{"compound": "palmierite-type V₂Sr₃O₈", "system": "+3% equibiaxial strain in (10-10)", "method": "DFT (r2SCAN)", "cell length a [Å]": 5.536, "cell parameter along the c axis [Å]": 20.73, "D_calc [g cm⁻³]": 4.341, "mean nearest-neighbor separation [Å]": 1.901, "minimum first-shell coordination distance d_min of V [Å]": 1.703, "d_max from V to its first coordination shell [Å]": 1.721, "experimental value": "unstrained V2Sr3O8 (R-3m): a = 5.621, c = 20.1 Å (powder X-ray diffraction)"}
{"compound": "Sn₂Rh", "space_group": "I4/mcm", "method": "DFT (r2SCAN)", "cell length a [Å]": 6.435, "cell parameter along the c axis [Å]": 5.710, "D_calc [g cm⁻³]": 9.562, "mean nearest-neighbor separation [Å]": 2.802, "minimum first-shell coordination distance d_min of Rh [Å]": 2.802, "d_max from Rh to its first coordination shell [Å]": 2.855, "experimental value": "a = 6.4, c = 5.64 Å (C16, above 500 C form); Sn2Rh (CoGe2 type): density = 9.39 g/cm³ (low-temperature form)"}
{"compound": "Na2Tl3Br5", "space_group": "C2/m", "method": "DFT (r2SCAN)", "cell length a [Å]": 14.80, "b-axis lattice constant [Å]": 4.490, "cell parameter along the c axis [Å]": 11.41, "D_calc [g cm⁻³]": 5.383, "mean nearest-neighbor separation [Å]": 3.071, "β (conventional cell) [deg]": 120.6}
{"compound": "MnSeF", "space_group": "P3m1", "method": "r2SCAN+rVV10", "cell length a [Å]": 3.376, "cell parameter along the c axis [Å]": 5.303, "D_calc [g cm⁻³]": 4.850, "mean nearest-neighbor separation [Å]": 2.275}
{"compound": "TiSe₂", "space_group": "R3m", "method": "r2SCAN+D3(BJ)", "cell length a [Å]": 3.480, "cell parameter along the c axis [Å]": 18.89, "D_calc [g cm⁻³]": 5.174, "mean nearest-neighbor separation [Å]": 2.565, "experimental value": "TiSe2 (hexagonal, P-3m1): density = 5.26 g/cm³"}
{"compound": "Ti4SnGeAs2Te4", "space_group": "I-42m", "system": "at 6 GPa", "method": "r2SCAN+D3(BJ)", "cell length a [Å]": 5.362, "cell parameter along the c axis [Å]": 15.85, "D_calc [g cm⁻³]": 7.601, "mean nearest-neighbor separation [Å]": 2.737, "minimum first-shell coordination distance d_min of Ti [Å]": 2.688, "d_max from Ti to its first coordination shell [Å]": 2.968}
{"compound": "Ta5W", "space_group": "C2/m", "method": "DFT (r2SCAN)", "cell length a [Å]": 10.40, "b-axis lattice constant [Å]": 3.259, "cell parameter along the c axis [Å]": 6.588, "D_calc [g cm⁻³]": 17.07, "mean nearest-neighbor separation [Å]": 2.800, "β (conventional cell) [deg]": 108.5}
{"compound": "ordered ScIn₀.₅Ga₀.₅O₃", "space_group": "P-3m1", "system": "P = 1.5 GPa", "method": "hybrid DFT (HSE06)", "cell length a [Å]": 3.354, "cell parameter along the c axis [Å]": 12.35, "D_calc [g cm⁻³]": 5.113, "mean nearest-neighbor separation [Å]": 2.055, "minimum first-shell coordination distance d_min of O [Å]": 1.936, "d_max from O to its first coordination shell [Å]": 2.201}
{"compound": "LaPd4Zn", "space_group": "Cmmm", "system": "-3% biaxial strain in the (100) plane", "method": "DFT (r2SCAN)", "cell length a [Å]": 5.743, "b-axis lattice constant [Å]": 8.484, "cell parameter along the c axis [Å]": 4.332, "D_calc [g cm⁻³]": 9.912, "mean nearest-neighbor separation [Å]": 2.614, "minimum first-shell coordination distance d_min of Zn [Å]": 2.561}
{"compound": "GaTaHfC", "space_group": "P-3m1", "method": "DFT (r2SCAN)", "cell length a [Å]": 3.194, "cell parameter along the c axis [Å]": 13.71, "D_calc [g cm⁻³]": 12.10, "mean nearest-neighbor separation [Å]": 2.371, "minimum first-shell coordination distance d_min of Hf [Å]": 2.239, "d_max from Hf to its first coordination shell [Å]": 2.239}
{"compound": "SnSi3C2Ge2", "space_group": "Pmm2", "method": "DFT-PBEsol", "cell length a [Å]": 3.132, "b-axis lattice constant [Å]": 3.798, "cell parameter along the c axis [Å]": 10.98, "D_calc [g cm⁻³]": 4.731, "mean nearest-neighbor separation [Å]": 2.063}
{"compound": "NbTaCN", "space_group": "Pmma", "method": "DFT (r2SCAN)", "cell length a [Å]": 5.465, "b-axis lattice constant [Å]": 3.034, "cell parameter along the c axis [Å]": 5.240, "D_calc [g cm⁻³]": 11.46, "mean nearest-neighbor separation [Å]": 2.210}
{"compound": "HgAg₂GeSe₂Te₂", "space_group": "Fmm2", "system": "uniaxial [100] strain of -3%", "method": "DFT (r2SCAN)", "cell length a [Å]": 8.381, "b-axis lattice constant [Å]": 8.859, "cell parameter along the c axis [Å]": 12.56, "D_calc [g cm⁻³]": 6.423, "mean nearest-neighbor separation [Å]": 2.554, "minimum first-shell coordination distance d_min of Se [Å]": 2.399}
{"compound": "ordered PbSe₀.₆Te₀.₄", "space_group": "Immm", "method": "DFT (r2SCAN)", "cell length a [Å]": 4.466, "b-axis lattice constant [Å]": 6.341, "cell parameter along the c axis [Å]": 22.34, "D_calc [g cm⁻³]": 8.019, "mean nearest-neighbor separation [Å]": 3.117}
{"compound": "ordered Mg₀.₅Zn₀.₅Te", "space_group": "P-4m2", "system": "uniaxial [001] strain of +2.4%", "method": "DFT (r2SCAN)", "cell length a [Å]": 4.392, "cell parameter along the c axis [Å]": 6.489, "D_calc [g cm⁻³]": 4.575, "mean nearest-neighbor separation [Å]": 2.703, "minimum first-shell coordination distance d_min of Te [Å]": 2.675, "d_max from Te to its first coordination shell [Å]": 2.788}
{"compound": "ZnAgAsS₄", "space_group": "I-4", "method": "DFT (r2SCAN)", "cell length a [Å]": 5.526, "cell parameter along the c axis [Å]": 9.978, "D_calc [g cm⁻³]": 4.102, "mean nearest-neighbor separation [Å]": 2.267}